* HgF (I4/mmm): optB88-vdW a 3.725 angstrom, lattice constant c 11.002 angstrom; vs observed: a = 3.66, c = 10.9 Å (calomel type (D3_1))
* cubic perovskite MnKF3: AM05 a 4.193 angstrom; vs observed: a = 4.19 Å
* cubic MoNa2O4: r²SCAN+D4 a 9.036 angstrom; vs observed: a = 9.108 Å (298 K)
* rock-salt KBr: vdW-DF2 a 6.681 angstrom; vs observed: a = 6.598 Å (fcc, 298 K)
* wolframite-type MoMgO4: revPBE+D3 a 4.701 angstrom, lattice parameter b 5.724 angstrom, lattice constant c 4.902 angstrom, lattice angle β 90.00 deg
* Ca2N (R-3m): PBE0 a 3.598 angstrom, lattice constant c 19.362 angstrom; vs observed: a = 3.627, c = 18.972 Å (298 K, diffraction)
* 1T-ZrSe2: vdW-DF3-opt2 a 3.757 angstrom, lattice constant c 6.107 angstrom; vs observed: a = 3.79, c = 6.18 Å (CdI2 type)
* bixbyite La2O3: revPBE a 11.476 angstrom; vs observed: a = 11.327 Å (cubic)
* CdCl2-type NiI2 (R-3m): HSE06+D3 a 3.895 angstrom, lattice constant c 19.294 angstrom; vs observed: a = 3.91, c = 19.67 Å (C19)
* α-InCl: MS2 a 12.194 angstrom; vs observed: a = 12.37 Å (cubic)
* Yb (Fm-3m): B3LYP a 5.515 angstrom; vs observed: a = 5.46 Å (fcc, 298 K)
* graphite (C) (P63/mmc): OFR2 a 2.468 angstrom, lattice constant c 6.745 angstrom; vs observed: a = 2.461, c = 6.701 Å (hexagonal, 293 K)
* ZnLi2Ge (F-43m): HSE06 a 6.117 angstrom; vs observed: a = 6.114 Å (cubic, single crystal, 173 K, single-crystal X-ray diffraction)
* empressite (AgTe): r²SCAN0 a 20.345 angstrom, lattice parameter b 8.951 angstrom, lattice constant c 4.710 angstrom; vs observed: a = 20.1, b = 8.882, c = 4.614 Å (diffraction, on the paper's own axes)
* Cs2ZnGe3Te8 (P212121): r²SCANh a 8.245 angstrom, lattice parameter b 13.687 angstrom, lattice constant c 18.987 angstrom; vs observed: a = 8.134, b = 13.114, c = 18.826 Å (293 K, diffraction, on the paper's own axes)
* CaTi2O4-type Cr2MgO4: MS2 a 2.838 angstrom, lattice parameter b 9.474 angstrom, lattice constant c 9.672 angstrom; vs observed: a = 2.851, b = 9.489, c = 9.679 Å (powder, X-ray diffraction, on the paper's own axes)
* Magnéli phase W10O29: PBE a 12.253 angstrom, lattice parameter b 3.804 angstrom, lattice constant c 23.845 angstrom, lattice angle β 94.88 deg; vs observed: a = 12.08, b = 3.782, c = 23.62 Å (polycrystal, powder X-ray diffraction, on the paper's own axes)
* chalcopyrite GaCuSe2: SCAN a 5.593 angstrom, lattice constant c 11.096 angstrom; vs observed: a = 5.614, c = 11.03 Å (chalcopyrite, 298 K)
* tetragonal InTlSe2: SCAN a 8.144 angstrom, lattice constant c 6.882 angstrom; vs observed: a = 8.064, c = 6.833 Å (diffraction)
* W2Na2O7 (Cmce): r²SCAN+rVV10 a 7.198 angstrom, lattice parameter b 11.777 angstrom, lattice constant c 14.581 angstrom; vs observed: a = 7.216, b = 11.899, c = 14.716 Å (diffraction, on the paper's own axes)
* AuCdCsS2 (Cmme): HSE06 a 6.802 angstrom, lattice parameter b 14.209 angstrom, lattice constant c 6.153 angstrom; vs observed: a = 6.583, b = 14.055, c = 6.037 Å (diffraction, on the paper's own axes)
* Cs2AgSbCl6 double perovskite (Fm-3m): PBE a 10.844 angstrom; vs observed: a = 10.664 Å (213 K, diffraction)
* B2 RhHo: PBEsol a 3.356 angstrom; vs observed: a = 3.387 Å (CsCl type)
* alpha-MnS: LDA a 4.800 angstrom; vs observed: a = 5.223 Å (α, rock-salt (B1), above the Neel temperature)
* orthorhombic LaInO3 (Pnma): vdW-DF3-opt2 a 5.973 angstrom, lattice parameter b 8.244 angstrom, lattice constant c 5.727 angstrom; vs observed: a = 5.92, b = 8.2, c = 5.71 Å (polycrystal, 95% dense, powder X-ray diffraction, on the paper's own axes)
* HfCs2F6 (P-3m1): vdW-DF-cx a 6.377 angstrom, lattice constant c 5.033 angstrom; vs observed: a = 6.39, c = 5 Å (hexagonal, powder, X-ray diffraction card)
* SnGa4Se7 (Pc): optB88-vdW a 7.687 angstrom, lattice parameter b 6.757 angstrom, lattice constant c 13.204 angstrom, lattice angle β 106.95 deg; vs observed: a = 7.577, b = 6.666, c = 13.023 Å (293 K, X-ray diffraction, on the paper's own axes)
* orthorhombic GeS: HSE06 a 10.789 angstrom, lattice constant c 4.498 angstrom; vs observed: a = 10.494, b = 3.642, c = 4.305 Å (orthorhombic layered, single crystal, 300 K, single-crystal XRD, on the paper's own axes)
* LuSi (Cmcm): LAK a 4.167 angstrom, lattice parameter b 10.289 angstrom, lattice constant c 3.756 angstrom; vs observed: a = 4.15, c = 3.75 Å (on the paper's own axes)
* Li (Im-3m): AM05 a 3.453 angstrom; vs observed: a = 3.491 Å (bcc, 0 K)
* SnP2S6 (R3): r²SCAN+rVV10 a 6.017 angstrom, lattice constant c 19.484 angstrom; vs observed: a = 5.999, c = 19.424 Å (layered rhombohedral R3, hexagonal setting)
* SrAuSi3 (I4mm): optB88-vdW a 4.479 angstrom, lattice constant c 9.902 angstrom; vs observed: a = 4.409, c = 9.947 Å